Calculated properties

| formula | space group | system | theory | remark | result | experiment |
|---|---|---|---|---|---|---|
| Ti3MoAl8 | #38 | neutral Ti vacancy defect (v_Ti) (site 3 of 3), 36 atoms per supercell | r²SCAN | - | density of states within about 0.4 eV of the Fermi level 0.446 states/eV per atom | - |
| Mg2Ge3O8 | - | (100) film, about 10 Å thick (on the ordered crystal's own axes), with Sn for the outermost Mg | PBEsol | - | electron affinity 2.8 eV | - |
| InSc2GaO6 | #146 | - | HSE06+D3(BJ)-ATM | doubtful: it includes the strain energy of another functional's geometry | energy of mixing from InGa3O6 and InSc3O6 in the R3 structure 19.67 meV/atom | - |
| (010) CdZnF4 surface | #65 | d_slab = 14.0 Å | PBE0@PBE | - | calculated smallest direct gap 5.989 eV | - |
| (11-20) LiNbO3-type ZnGeO3 surface | - | d_slab = 5.1 Å | PBE+D3 | - | calculated band gap 1.4 eV | - |
| LiPtGa2 | #225 | - | SCAN | - | density of states within about 0.4 eV of the Fermi level 0.223 states/eV per atom | - |
| Fe3Co2Ni | Cmmm | neutral Co vacancy, 24-atom cell | r²SCAN | - | density of states within about 0.4 eV of the Fermi level 0.657 states/eV per atom; spin polarisation near the Fermi level -58.31 %; net spin moment of the cell 51.56 μB; largest spin moment on one atom 3.095 μB | - |
| Ga2Al3Sb4As | Cm | - | PBE | - | lattice constant a 7.527 Å; lattice constant b 4.346 Å; lattice constant c 17.87 Å | - |
| FeCoSi4 | R-3m | (11-20) surface, 5.7 Å film | PBE | doubtful | mean distance to the nearest neighbour 2.290 Å; distance between the film's outermost nuclei 3.931 Å; shortest distance between two atoms 2.260 Å | - |
| (0001) corundum-type In2O3 surface | - | d_slab = 7.3 Å | HSE06 | - | calculated band gap 3.1 eV | bulk In2O3 (corundum (α), R-3c): optical gap = 3.7 eV |
| (110) B3 AlAs surface | - | d_slab = 8.1 Å | PBE | - | surface energy 0.7 J/m2 | - |
| ZrO2 | P42/nmc | - | PBE | - | volume 12 Å³/atom | volume = 11.13 Å³/atom (diffraction) |
| Sn2Si7Ge | #8 | - | LDA | doubtful: it includes the strain energy of another functional's geometry | energy of mixing from SnGe4 and SnSi4 in the C2/m structure 6.176 meV/atom | - |
| Pb3Hf2TiO9 | #156 | - | PBEsol | - | density 9.643 g/cm³; mean distance to the nearest neighbour 2.077 Å; lattice constant a 5.724 Å; mean distance from Hf to its 6 nearest neighbours 2.072 Å | - |
| CsCrP2Te7 | C2 | - | LDA | - | net magnetic moment 0.3 μB/atom | - |
| Ga2Al2GeO8 | #12 | - | r²SCAN | - | lattice constant a 11.92 Å; lattice constant b 2.943 Å; lattice constant c 9.283 Å | - |
| (11-20) AgGaSeTe surface | #156 | d_slab = 3.8 Å | PBE | doubtful: the cells may differ in a second way, such as a distortion that only some of them made, so their differences needn't come from the stated change | electron affinity 3.9 eV | - |
| (11-20) Zn2SeTe surface | #160 | d_slab = 6.2 Å | HSE06@PBE | - | calculated smallest direct gap 2.648 eV | bulk ZnSe0.5Te0.5 (alloy, F-43m): band gap = 2.3 eV |
| (001) Hf2Au surface | #139 | d_slab = 17.3 Å | PBEsol | - | mean distance to the nearest neighbour 2.923 Å; distance between the film's outermost nuclei 15.13 Å; shortest distance between two atoms 2.913 Å | - |
| ZrNbN2 | #164 | C incorporated on the N sublattice (C_N) (next to 6 Nb), site fraction 1/16 | PBE | - | density of states within about 0.4 eV of the Fermi level 0.333 states/eV per atom | - |
| Nb2TiVSe8 | #12 | - | vdW-DF-C09 | - | net magnetic moment 0.2 μB/atom | - |
| (110) rock salt InTe surface | - | d_slab = 15.6 Å | PBE | - | density of states within about 0.2 eV of the Fermi level 0.531 states/eV per atom | - |
| ZrTiSi2 | #11 | - | r²SCAN | - | density of states within about 0.4 eV of the Fermi level 0.318 states/eV per atom | - |
| CrCS | Pmn21 | (100) surface, 4.3 Å film | PBE | doubtful | electron affinity 4.9 eV | - |
| In8Se5S3 | #8 | 2D sheet, 2-layer-thick film | PBE+D3(BJ) | - | calculated smallest direct gap 1.254 eV | - |
| Ca3SiO | Pm-3m | - | LDA | - | bulk modulus 72 GPa | - |
| Cu4OSe | #215 | - | PBEsol | - | lattice constant a 4.666 Å; density 5.707 g/cm³; mean distance to the nearest neighbour 1.891 Å; shortest distance between two atoms 1.827 Å | - |
| HfTiSi2O8 | I-4m2 | neutral Si vacancy (site 1 of 2), 36-atom cell | PBE | - | mean outward shift of the defect site's first shell of neighbours 0.216 Å; largest shift of a host atom 0.622 Å | - |
| BiSeI | #62 | - | r²SCAN | - | volume 35 Å³/atom | volume = 32.34 Å³/atom (293 K, diffraction) |
| TiNbSi4 | #22 | - | PBE | - | density of states within about 0.4 eV of the Fermi level 0.271 states/eV per atom | - |
| (10-10) wurtzite AlN surface | - | d_slab = 13.5 Å | HSE06@PBE | - | ionization energy 6.6 eV | AlN (P63mc): ionisation energy = 9.5 eV (air-exposed epitaxial film, unchanged after sputter and anneal, synchrotron ARUPS) |
| ScAlN2 | #123 | - | PET-OMAD-S (machine-learned potential) | - | elastic Debye temperature 982.4 K | - |